{"formula": "tetragonal Sc5RuS4", "sg": "I4/m", "xc": "r2SCAN", "cell volume per atom [A^3/atom]": 18.5}
{"formula": "CuAsF6", "sg": "C2/m", "xc": "r2SCAN", "cell volume per atom [A^3/atom]": 13.8}
{"formula": "hexagonal GeO2", "sg": "P6_3/mmc", "xc": "HSE06+D3", "cell volume per atom [A^3/atom]": 10.7, "measured": "GeO2 (P42/mnm): volume 9.26 Å³/atom (diffraction)"}
{"formula": "cubic Sr4Ca3Pd17", "sg": "P-43m", "xc": "r2SCAN", "cell volume per atom [A^3/atom]": 19.1}
{"formula": "AcS", "sg": "Fm-3m", "xc": "r2SCAN+rVV10", "cell volume per atom [A^3/atom]": 28.0}
{"formula": "AlRhF6", "sg": "P21/c", "xc": "r2SCAN", "cell volume per atom [A^3/atom]": 11.1}
{"formula": "Ti2BC", "sg": "Cmcm", "xc": "r2SCAN", "cell volume per atom [A^3/atom]": 10.5}
{"formula": "orthorhombic BaIrAs2", "sg": "Cmcm", "xc": "PBEsol", "cell volume per atom [A^3/atom]": 22.1}
{"formula": "trigonal LaMg2PN4", "sg": "P3_121", "xc": "r2SCAN", "cell volume per atom [A^3/atom]": 12.6}
{"formula": "trigonal Hf4AgB6Bi", "sg": "P3m1", "xc": "PBEsol", "cell volume per atom [A^3/atom]": 12.8}
{"formula": "Ba16BeV7F48", "sg": "P-1", "xc": "r2SCAN+U", "cell volume per atom [A^3/atom]": 17.0}
{"formula": "orthorhombic LuAsO3", "sg": "Pnma", "xc": "HSE06", "cell volume per atom [A^3/atom]": 13.3}
{"formula": "Cs18O5Te3", "sg": "P21/m", "xc": "r2SCAN", "cell volume per atom [A^3/atom]": 52.4}
{"formula": "tetragonal Rb2Sr2GeNb2O10", "sg": "I4mm", "xc": "r2SCAN", "cell volume per atom [A^3/atom]": 14.2}
{"formula": "monoclinic ZnMo2O4", "sg": "C2/c", "xc": "r2SCAN+U", "cell volume per atom [A^3/atom]": 12.6}
{"formula": "monoclinic Ti22N29", "sg": "C2/m", "xc": "r2SCAN", "cell volume per atom [A^3/atom]": 10.6}
{"formula": "tetragonal NaBeAsO4", "sg": "I-4", "xc": "r2SCAN", "cell volume per atom [A^3/atom]": 12.0}
{"formula": "orthorhombic Be2BO2(BO3)", "sg": "Ima2", "xc": "r2SCAN", "cell volume per atom [A^3/atom]": 8.4}
{"formula": "monoclinic Pa2Sc6C7", "sg": "C2/m", "xc": "r2SCAN", "cell volume per atom [A^3/atom]": 15.2}
{"formula": "orthorhombic Cs2LiAlAs2", "sg": "Ibam", "xc": "HSE06+D3", "cell volume per atom [A^3/atom]": 26.7}
{"formula": "tetragonal Zn7TlAlGe7As16", "sg": "P-4", "xc": "HSE06", "cell volume per atom [A^3/atom]": 23.2}
{"formula": "tetragonal ZnCrO4", "sg": "I-4", "xc": "r2SCAN", "cell volume per atom [A^3/atom]": 18.9}
{"formula": "rhombohedral RbTlBi2Se4", "sg": "R-3m", "xc": "r2SCAN+rVV10", "cell volume per atom [A^3/atom]": 30.6}
{"formula": "La3BiO3", "sg": "P42/mnm", "xc": "r2SCAN", "cell volume per atom [A^3/atom]": 22.6}